SrZrSi2O7 (space group C2) by r2SCAN meta-GGA → volume 12.9 Å³/atom [observed: SrZrSi2O7 (P21/c): volume 13.28 Å³/atom (295 K, diffraction)]
Rb2Li2PtO4 (space group C2/m), in the K2Li2PtO4 lattice by mBEEF → calculated band gap 1.60 eV
titanium disulfide (space group I4/m) by r2SCAN meta-GGA → volume 22.6 Å³/atom [observed: TiS2 (C2/m): volume 39.12 Å³/atom (diffraction)]
orthorhombic beryllium silicon nitride by evGW0@r2SCAN → calculated band gap 7.05 eV